Compound; Symmetry; Case; Theory; Result; experiment
beryllium telluride; P42/mnm; uniaxial [110] strain of +2%; r2SCAN+D4; calculated Eg 2.19 eV; unstrained BeTe (zincblende, F-43m): band gap = 2.7 eV
PdSe2Br2Cl4; P-1; at 2 GPa; r2SCAN+D3(BJ); volume per atom 25.0 Å3/atom; -